| formula | symmetry | case | method | mean atomic volume [Å³/atom] | lab value |
|---|---|---|---|---|---|
| CsLaHf2O6 | Amm2 | - | MACE-MPA-0+D3(BJ) (machine-learned potential) | 14.4 | - |
| Mg3Zn3SSe5 | Cm | 1 + 1 superlattice | PET-MAD-S 1.6 (machine-learned potential) | 23.9 | - |
| AlBNP | P3m1 | - | DFT (PBE) | 11.6 | - |
| PtNiGe2 | Pmc21 | - | PET-OMat-S (machine-learned potential) | 15.2 | - |
| Pb3CdSe2S2 | R3m | 2 + 2 superlattice | DFT (PBEsol) | 25.4 | - |
| CuAu-ordered Ga2PAs | P-4m2 | - | r2SCAN meta-GGA | 21.5 | - |
| GaAlAsP | R3m | 4/4 SL | GFN1-xTB (tight binding) | 22.3 | - |
| ScY2GaN4 | R-3m | - | SevenNet-l3i5 (machine-learned potential) | 12.7 | - |
| ZrSnS3Te | P2 | 2/2 SL | r2SCAN meta-GGA | 33.0 | - |
| MnPtPdNi | Pmmm | - | PET-OMat-S (machine-learned potential) | 13.9 | - |
| vacancy-ordered double perovskite cesium tin(IV) chloride | - | - | r2SCAN meta-GGA | 31.8 | volume = 30.77 Å³/atom (diffraction) |
| NbWMo2C2Si2 | P3m1 | 1/1 SL | PET-OMat-S (machine-learned potential) | 12.9 | - |
| CsRbSe | P4/mmm | 4/4 SL | PET-OMat-S (machine-learned potential) | 48.0 | - |
| Co2Ir2NiCu3 | P1 | 2/2 SL | MACE-MPA-0 (machine-learned potential) | 12.4 | - |
| Ti2CuRuNi2Al2 | P4mm | 1/1 SL | PET-OMat-S (machine-learned potential) | 13.5 | - |
| CdHgSe2 | P3m1 | - | SevenNet-l3i5 (machine-learned potential) | 30.4 | - |
| TiSnO4 | Pmma | 2/2 SL | DFT (PBEsol) | 12.6 | - |
| CdHgO2 | P3m1 | - | DFT (PBEsol) | 16.8 | CdHgO2 (C2/m): volume = 15.04 Å³/atom (diffraction) |
| Ti4P2IBr | P-6m2 | 2 + 2 superlattice | revTPSS | 17.4 | - |
| AlGaP2 | P-4m2 | 4/4 SL | GFN1-xTB (tight binding) | 22.0 | - |
| Pd4SnPbGe2 | Pm | 1/1 SL | r2SCAN meta-GGA | 18.3 | - |
| CoNi2Cu | P3m1 | - | PET-OMat-S (machine-learned potential) | 11.0 | - |
| Zn6SSe5 | Cm | - | r2SCAN meta-GGA | 22.2 | - |
| SrNaHg2 | Fm-3m | - | DFT (PBE) | 29.7 | - |
| ZrAlFe4 | Pmma | 2/2 SL | MACE-MPA-0 (machine-learned potential) | 13.6 | - |
| Hf4Pt2AlGa | Pmmm | 2/2 SL | DFT (PBEsol) | 17.6 | - |
| Rb2Au6P2IBr | P3m1 | 2/2 SL | DFT (PBEsol) | 29.6 | - |
| Sn2Ge2SSe3 | Pm | 4/4 SL | rev-vdW-DF2 | 24.9 | - |
| rutile VO2 | P42/mnm | - | DFT (PBEsol) | 9.7 | volume = 9.77 Å³/atom (diffraction) |
| TaNbN2 | Pmm2 | 4/4 SL | MACE-MPA-0 (machine-learned potential) | 10.9 | - |
| Al3Ga3P2As4 | P-4m2 | 1/1 SL | GFN1-xTB (tight binding) | 22.4 | - |
| Ag | Fm-3m | - | WC | 16.8 | volume = 16.87 Å³/atom (diffraction) |